We ran r2SCAN+SOC on 1T-PdTe2 (+3% biaxial strain in the (10-10) plane) and found that its average volume per atom is 26.3 A^3/atom. Measurements on unstrained PdTe2 (P-3m1) find a volume of 23.90 Å³/atom (113 K, diffraction).

When hexagonal UPtPb [#189] is calculated with PET-OMat-S (machine-learned potential), the average volume per atom is 23.4 A^3/atom.

We ran PBEsol on orthorhombic Ag7Ga [#69] and found that its average volume per atom is 16.5 A^3/atom.

We ran r2SCAN+D4 on monoclinic C8H18As2O4 [#12] and found that its average volume per atom is 10.6 A^3/atom.

When monoclinic NbW2AgAl5 [#5] (+1% biaxial strain in the (100) plane) is calculated with MACE-MPA-0 (machine-learned potential), the average volume per atom is 16.0 A^3/atom.

We ran PET-MAD-S 1.6 (machine-learned potential) on monoclinic Mg2Pb3GeSn2Te8 [#12] and found that its average volume per atom is 31.4 A^3/atom.

When rhombohedral MoNbV2C3 [#160] is calculated with PBEsol, the average volume per atom is 10.6 A^3/atom.

We ran GFN1-xTB (tight binding) on WZ InAs (+0.8% biaxial strain in the (10-10) plane) and found that its average volume per atom is 28.3 A^3/atom. Experiment gives unstrained InAs (F-43m) a volume of 27.79 Å³/atom (diffraction).

When monoclinic Cs2Cu2Cd2Se3S [#8] (+2.25% uniaxial strain along [100]) is calculated with PBEsol, the average volume per atom is 28.1 A^3/atom.

When tetragonal SrCuIn3 [#107] is calculated with HSEsol, the average volume per atom is 24.2 A^3/atom.

We ran r2SCAN on rhombohedral V3Cr3Ge2 [#155] and found that its average volume per atom is 12.4 A^3/atom.

When cubic YGaBr6 [#225] is calculated with LAK, the average volume per atom is 38.1 A^3/atom.

We ran r2SCAN on tetragonal Mg3Pt4Ga [#123] and found that its average volume per atom is 15.3 A^3/atom.

When orthorhombic TiNbNi2Cu [#40] is calculated with PBEsol, the average volume per atom is 13.4 A^3/atom.

When tetragonal Hg2SeTe [#115] (P-4m2 order with 67% unlike pairs) is calculated with Stillinger-Weber (force field), the average volume per atom is 30.8 A^3/atom.

When cubic SmCuO3 [#221] is calculated with PBEsol, the average volume per atom is 10.7 A^3/atom.

We ran r2SCAN+D3(BJ) on β-oxygen (O) (remark: doubtful) and found that its average volume per atom is 18.2 A^3/atom.

When SOCl2 [P21/c] (at 1 GPa) is calculated with rev-vdW-DF2, the average volume per atom is 21.2 A^3/atom.

When trigonal CoAg2Cu3Sn6 [#156] is calculated with MACE-MPA-0 (machine-learned potential), the average volume per atom is 20.4 A^3/atom.

We ran r2SCAN on monoclinic Ca2MoO5 [#5] (-2.25% biaxial strain in the (001) plane) and found that its average volume per atom is 14.7 A^3/atom.

When Tl2AsBi [I-42d] (+2.4% biaxial strain in the (110) plane) is calculated with r2SCAN, the average volume per atom is 36.6 A^3/atom.

When orthorhombic Mg2AlSbN4 [#31] (+0.75% uniaxial strain along [001]) is calculated with PET-OMat-S+D3(BJ) (machine-learned potential), the average volume per atom is 12.6 A^3/atom.

We ran LDA on CdScBi [P4/nmm] and found that its average volume per atom is 24.4 A^3/atom.

When TiNi5 [C2/m] is calculated with PBEsol, the average volume per atom is 11.0 A^3/atom.